Simulation summary

1. β-gallium oxyhydroxide: HSE06+D3 cell volume per atom 7.7 A^3/atom; vs experiment: GaO(OH) (Pnma): volume = 8.22 Å³/atom (293 K, diffraction)